| Formula | Symmetry | System | observed | Functional | Cell volume per atom [Å^3/atom] |
|---|---|---|---|---|---|
| SnSbSe | C2/m | - | - | r2SCAN+rVV10 | 31.8 |
| orthorhombic YGe₃ | No. 63 | - | - | PBEsol | 20.0 |
| high-temperature lithium tetrahydroborate | - | - | - | r²SCAN | 9.1 |
| tetragonal ordered Mg₀.₂₅Zn₀.₇₅O | No. 139 | - | - | r²SCAN | 9.6 |
| hexagonal Hf₂Fe₃Si | No. 194 | - | - | r2SCAN+rVV10 | 14.0 |
| orthorhombic Hf₃SiC | No. 63 | - | - | r²SCAN | 16.4 |
| cubic Mn₂₃B₆ | No. 225 | - | - | r²SCAN | 11.2 |
| trigonal Ti₂In | No. 164 | - | - | r²SCAN | 18.7 |
| rhombohedral La₂Co₁₇ | No. 166 | - | - | r²SCAN | 13.2 |
| Ba2SiTe4 | P21/m | - | - | r²SCAN | 38.2 |
| orthorhombic Ba₂GaGe | No. 38 | - | - | r²SCAN | 34.7 |
| InGa3O6 | P-1 | - | - | r²SCAN | 11.4 |
| rhombohedral Fe₆AlGe | No. 166 | - | - | r²SCAN | 12.0 |
| CeCo4B4 | P42/nmc | - | volume 10.13 Å³/atom (diffraction) | r²SCAN | 9.9 |
| pyrite-type MgTe2 | Pa-3 | - | volume 28.89 Å³/atom (diffraction) | r2SCAN+rVV10 | 29.1 |
| CuSbAs2 | I-42d | - | - | r2SCAN+rVV10 | 23.9 |
| 2H-copper(I) aluminate | - | - | volume 9.99 Å³/atom (diffraction) | r2SCAN+U+rVV10 | 9.9 |
| cubic La₃Tl | No. 221 | - | volume 33.75 Å³/atom (diffraction) | r²SCAN | 32.7 |
| orthorhombic copper silver sulfide (AgCuS) | No. 63 | - | volume 18.00 Å³/atom (diffraction) | r2SCAN+rVV10 | 17.8 |
| Ba4AsS2 | Cmcm | no spin | - | r²SCAN | 36.7 |
| trigonal SrCa₂N₂ | No. 164 | - | - | r2SCANh | 18.4 |
| CoMnV4O12 | C2 | - | - | r2SCAN+U | 13.7 |
| trigonal Eu₅Nb₄O₁₅ | No. 164 | - | - | r²SCAN | 13.1 |
| Th3P4-type La₃Te₄ | - | - | volume 31.88 Å³/atom (diffraction) | r²SCAN | 32.7 |
| orthorhombic Mn₂FeGa | No. 44 | - | - | r²SCAN | 13.0 |
| chalcopyrite copper gallium disulfide | - | - | volume 18.72 Å³/atom (diffraction) | r²SCAN | 18.6 |
| Ag2GeO3 | P212121 | - | - | r2SCAN+rVV10 | 14.1 |
| tetragonal BaCa₂Ti₂H₁₄ | No. 139 | - | - | r²SCAN | 9.7 |
| monoclinic C₁₅H₈O₂NF₃ | No. 9 | - | - | HSE06+D3 | 10.5 |
| monoclinic AgZnInTe₃ | No. 8 | - | - | r2SCAN+rVV10 | 31.6 |
| SnGeO4 | P-421m | - | - | r²SCAN | 10.7 |
| cubic manganese gallium nitride (Mn₃GaN) | No. 221 | - | volume 11.85 Å³/atom (diffraction) | r²SCAN | 12.7 |